According to HSE06, Ba₃Y₂MoO₉ (space group No. 164) has a lattice constant a of 6.019 Å, a lattice constant c of 7.342 Å, a density of 5.981 g/cm³ and a mean distance to the nearest neighbour of 2.194 Å.

At the r²SCAN+rVV10 level, ZrSeTe (space group No. 156) (+1.2% (0001) biaxial strain) shows a lattice constant a of 3.925 Å, a lattice constant c of 19.42 Å, a density of 5.725 g/cm³, a mean distance to the nearest neighbour of 2.796 Å, a shortest distance from Te to its first shell of neighbours of 2.895 Å and a longest distance from Te to its first shell of neighbours of 2.921 Å.

According to r2SCAN, Nb₇Co₆ μ phase (P = 16 GPa) has a lattice constant a of 4.847 Å, a lattice constant c of 25.34 Å, a density of 9.700 g/cm³, a mean distance to the nearest neighbour of 2.474 Å, a shortest distance from Nb to its first shell of neighbours of 2.447 Å and a longest distance from Nb to its first shell of neighbours of 3.075 Å.

At the HSE06+D3 level, C₂₀H₁₄N₄ (space group No. 2) (P = 1.5 GPa) shows a lattice constant a of 5.516 Å, a lattice constant b of 7.730 Å, a lattice constant c of 8.312 Å, a density of 1.520 g/cm³, a mean distance to the nearest neighbour of 1.156 Å and a shortest distance from C to its first shell of neighbours of 1.076 Å.

At the PBEsol level, InGa₃Al₃As₇ (space group No. 160) shows a lattice constant a of 4.047 Å, a lattice constant c of 69.55 Å, a density of 4.692 g/cm³ and a mean distance to the nearest neighbour of 2.462 Å.

Measurements on RuGa (Pm-3m) find a = 3.01 Å (diffraction). At the r2SCAN level, B2 RuGa (space group Pm-3m) shows a lattice constant a of 3.000 Å, a density of 10.50 g/cm³, a mean distance to the nearest neighbour of 2.598 Å, a shortest distance from Ga to its first shell of neighbours of 2.598 Å and a longest distance from Ga to its first shell of neighbours of 2.598 Å.

According to r2SCAN, CdMoF₆ (space group No. 148) has a lattice constant a of 5.221 Å, a lattice constant c of 14.99 Å, a density of 4.536 g/cm³, a mean distance to the nearest neighbour of 1.994 Å, a shortest distance from Mo to its first shell of neighbours of 1.960 Å and a longest distance from Mo to its first shell of neighbours of 1.960 Å.

According to r2SCAN, NaZrPO₅ (space group No. 15) (+2.4% (001) biaxial strain) has a lattice constant a of 7.102 Å, a lattice constant b of 8.949 Å, a lattice constant c of 7.436 Å, a density of 3.546 g/cm³, a mean distance to the nearest neighbour of 1.743 Å and a shortest distance from P to its first shell of neighbours of 1.543 Å.

At the PBEsol level, Mn₂NiGe (space group No. 123) shows a lattice constant a of 3.597 Å, a lattice constant c of 3.620 Å, a density of 8.550 g/cm³ and a mean distance to the nearest neighbour of 2.544 Å.

As measured, unstrained ZrTe (P-6m2) has a = 3.76, c = 3.86 Å (diffraction). At the r2SCAN level, ZrTe (zirconium monotelluride) (space group No. 187) (uniaxially strained by +1.2% along [112̄0]) shows a lattice constant a of 3.809 Å, a lattice constant c of 3.854 Å, a density of 7.447 g/cm³, a mean distance to the nearest neighbour of 2.925 Å, a shortest distance from Zr to its first shell of neighbours of 2.925 Å and a longest distance from Zr to its first shell of neighbours of 2.933 Å.

At the PBEsol level, CoPt7 (space group Fm-3m) shows a lattice constant a of 7.756 Å, a density of 20.28 g/cm³, a mean distance to the nearest neighbour of 2.742 Å, a shortest distance from Pt to its first shell of neighbours of 2.742 Å and a longest distance from Pt to its first shell of neighbours of 2.742 Å.

According to r2SCAN, Hf₈NiCo₃ (space group No. 123) (+2.25% (001) biaxial strain) has a lattice constant a of 3.239 Å, a lattice constant c of 20.72 Å, a density of 12.71 g/cm³, a mean distance to the nearest neighbour of 2.774 Å, a shortest distance from Hf to its first shell of neighbours of 2.766 Å and a longest distance from Hf to its first shell of neighbours of 3.239 Å.

According to r2SCAN, CaInF₆ (space group No. 225) has a lattice constant a of 8.643 Å, a density of 2.767 g/cm³ and a mean distance to the nearest neighbour of 2.096 Å.

At the HSE06+D3 level, C₄Br₄S₃ (space group No. 2) (+0.75% (010) biaxial strain) shows a lattice constant a of 8.197 Å, a lattice constant b of 8.315 Å, a lattice constant c of 9.216 Å, a density of 2.767 g/cm³, a mean distance to the nearest neighbour of 1.706 Å and a shortest distance from Br to its first shell of neighbours of 1.848 Å.

At the r2SCAN level, La₄AsPTe₂ (space group No. 25) (-3% (001) biaxial strain) shows a lattice constant a of 4.264 Å, a lattice constant b of 6.130 Å, a lattice constant c of 9.298 Å, a density of 6.263 g/cm³, a mean distance to the nearest neighbour of 2.998 Å and a shortest distance from As to its first shell of neighbours of 2.975 Å.

At the HSE06+D3 level, C₄F₆ (space group No. 166) (+3% (0001) biaxial strain) (remark: doubtful: two programs disagree under rVV10) shows a lattice constant a of 7.985 Å and a lattice constant c of 8.014 Å.